BeCa₃F₈ (Cmmm) | PET-MAD-S 1.6 (machine-learned potential) | volume: 12.2 Å³/atom
SrCaAsI (Pmm2) | PET-OMAD-S (machine-learned potential) | shear modulus (Hill average): 3.13 GPa | Young's modulus (Hill average): 8.95 GPa | Poisson's ratio (Hill average): 0.430 | longitudinal speed of sound in a polycrystal: 2.836 km/s | transverse speed of sound in a polycrystal: 0.994 km/s | elastic Debye temperature: 95.84 K
ordered In₀.₅Ga₀.₅As₀.₅Sb₀.₅ (P3m1), +0.5% (0001) biaxial strain | GGA-PBE | strain normal to the (0001) plane: -0.229 %
rutile SnO₂, +1% (001) biaxial strain | PBE+D3(BJ) (remark: without LO-TO splitting) | top optical phonon: 689 cm-1; vs lab value: unstrained SnO2 (rutile, P42/mnm): highest zone-centre phonon = 779.2 cm⁻¹ (powder, Raman)
PtSnS₄ (P3̄m1), -1% (0001) biaxial strain | LDA | mean electron mass: 0.38 m_e
MgCdZn2Se4 (Pm) | GGA-PBEsol | energy of formation: -0.75 eV/atom
TaHfCN (P3m1), using the HfWCN cell parameters | r²SCAN | density of states within about 0.2 eV of the Fermi level: 0.597 states/eV per atom | mean Fermi velocity: 3.350 10⁵ m/s
CdK₂SiSe₄ (I4̄), under uniaxial strain of +1.5% in the [110] direction | HSEsol | calculated smallest direct gap: 2.845 eV
Ga2AlPAs2 (I-4m2), -1.2% biaxial strain in the (100) plane | r2SCAN+D3(BJ) | volume: 21.4 Å³/atom
NbVO₄ (Cmmm), -0.8% (001) biaxial strain | GGA-PBEsol | lattice constant a: 6.516 Å | lattice constant b: 6.607 Å | lattice constant c: 2.976 Å | density: 5.387 g/cm³ | mean distance to the nearest neighbour: 1.965 Å | shortest distance from Nb to its first shell of neighbours: 1.981 Å
Pt3Se4S2 (R3), -2% biaxial strain in the (0001) plane | PBE+D3(BJ) | lattice constant a: 6.292 Å | lattice constant c: 14.83 Å | density: 9.458 g/cm³ | mean distance to the nearest neighbour: 2.448 Å | shortest distance from Pt to its first shell of neighbours: 2.409 Å | longest distance from Pt to its first shell of neighbours: 2.512 Å
NiCoSi₄ (P4/mmm), ε = -2.4% along [100], all other strain components zero | GFN1-xTB (tight binding) | energy relative to the unstrained cell: 4.327 meV/atom | uniaxial stress, positive in tension: -4.661 GPa
VTiSi₄ (F222) | PET-OMat-S (machine-learned potential) | bulk modulus: 157 GPa
Ga3N2As (P3m1) | GGA-PBEsol | density of states within about 0.2 eV of the Fermi level: 0.132 states/eV per atom
Au (Im-3m) | rVV10 | density of states within about 0.2 eV of the Fermi level: 0.299 states/eV per atom | mean Fermi velocity: 13.55 10⁵ m/s
ordered RuGe₀.₇₅Sn₀.₂₅ (R3), +1.6% (0001) biaxial strain | MACE-MPA-0 (machine-learned potential) | volume: 15.7 Å³/atom
MoTiTe4 (P4/mmm) | vdW-DF-cx | density of states within about 0.2 eV of the Fermi level: 1.172 states/eV per atom | spin polarisation near the Fermi level: -1.39 % | largest spin moment on one atom: 1.207 μB
Al5Ga3N8 (P-4), -3.6% biaxial strain in the (100) plane | GGA-PBE | volume: 10.6 Å³/atom
Co₃Si (P6₃/mmc), magnetic moments reversed on every other (0001) plane | optB88-vdW | net moment: 0.00 μB/atom
Co₂Fe₃Ti (Cmmm) | PET-OMat-S (machine-learned potential) | shear modulus (Hill average): 65.72 GPa | Young's modulus (Hill average): 173.3 GPa
GeSe, 2D sheet, +1.6% in-plane uniaxial strain perpendicular to the shortest lattice vector | LAK (remark: doubtful) | ionization energy: 6.26 eV
ScIn₂Cu₃O₆ (C2/m) | GGA-PBEsol | energy of formation: -1.58 eV/atom
YSc2AlN4 (Cm), +1.5% biaxial strain in the (100) plane | r²SCAN | hole mass (harmonic mean over directions): 0.470 m_e | energy relative to the unstrained cell: 6.537 meV/atom | mean in-plane stress, positive in tension: 6.135 GPa
NiLaRbO₃ (Imm2), at p = 2 GPa | GGA-PBEsol | volume: 14.4 Å³/atom